First-principles data

Measurements on GeO2 (P3121) find a bulk modulus of 39.2 GPa (single crystal, high-pressure single-crystal X-ray diffraction).
Q: What does r2SCAN+rVV10 give for alpha-quartz GeO2?
A: The B_0 is 44 GPa.

Task: estimate the r2SCAN+rVV10 result for PbLa2Te4 (I-42d, #122).
Answer: B_0 50 GPa

Task: estimate the r2SCAN result for KBaTa2O6 (Fm-3m, #225).
Answer: B_0 203 GPa

Q: What does r2SCAN+rVV10 give for Rb2S3 (Cmc2_1, #36)?
A: The B_0 is 19 GPa.

Task: estimate the r2SCAN result for La6CoSn2 (Amm2).
Answer: B_0 45 GPa

Q: What does r2SCAN+D4 give for As8S3 (R-3m, #166)?
A: The B_0 is 31 GPa.

Q: What does r2SCAN+rVV10 give for Bi2Ge2Se5 (P-3m1, #164)?
A: The B_0 is 40 GPa.

Q: What does r2SCAN give for ZrNbSi (I4/mmm, #139)?
A: The B_0 is 156 GPa.

Q: What does r2SCAN+rVV10 give for Bi4Si3O12 (I-43d, #220)?
A: The B_0 is 73 GPa.

Q: What does r2SCAN give for BaRhCu2 (R3m, #160)?
A: The B_0 is 68 GPa.

Q: What does r2SCAN give for ScTi4N6 (C2/m, #12)?
A: The B_0 is 229 GPa.

Q: What does r2SCAN+rVV10 give for GeBr2F2 (C2/c)?
A: The B_0 is 9 GPa.

Task: estimate the r2SCAN result for Ho3GaO6 (Cmc2_1, #36).
Answer: B_0 160 GPa

Task: estimate the r2SCAN+rVV10 result for PbTiS2 (R-3m, #166).
Answer: B_0 66 GPa

Task: estimate the r2SCAN result for Ge3Te4 (Fd-3m).
Answer: B_0 47 GPa

Q: What does r2SCAN give for Ti4WC5 (R-3m, #166)?
A: The B_0 is 287 GPa.